Computed values

hybrid DFT (HSE06) run on V6SnSb (Pm-3, no. 200) (remark: doubtful: the cells may be in different spin or electronic states, so their differences needn't come from the stated change) finished: density of states within about 0.2 eV of the Fermi level = 0.555 states/eV per atom
HSE06+D3(BJ) run on Zr3Se2 (I4/mmm, no. 139) finished: bulk modulus = 106 GPa
r2SCAN+rVV10 run on Ti3V3Ir2 (R32, no. 155) finished: volume = 14.3 Å³/atom
DFT (r2SCAN) run on Bi2RuAlO6 (R-3, no. 148) finished: density of states within about 0.2 eV of the Fermi level = 0.414 states/eV per atom, spin polarisation near the Fermi level = -99.93 %, largest spin moment on one atom = 0.750 μB
HSEsol run on AlB2-type chromium diboride, under biaxial strain of -1% in the (0001) plane finished: calculated band gap = 0.00 eV; vs measured: unstrained CrB2 (P6/mmm): band gap = 0 eV (a metal, no gap)
DD-RSH-CAM run on Cu2ZrS3 (P21/m, no. 11) finished: calculated band gap = 1.63 eV
M06-SX run on gallium(II) selenide (F-43m, no. 216) (remark: doubtful: it includes the strain energy of another functional's geometry) finished: energy relative to the I4/mmm structure = 319.8 meV/atom
DFT (r2SCAN) run on Sr7In3O2 (Cmmm), -2% uniaxial strain along [100] finished: density of states within about 0.4 eV of the Fermi level = 0.383 states/eV per atom, energy relative to the unstrained cell = 2.267 meV/atom, uniaxial stress, positive in tension = -1.176 GPa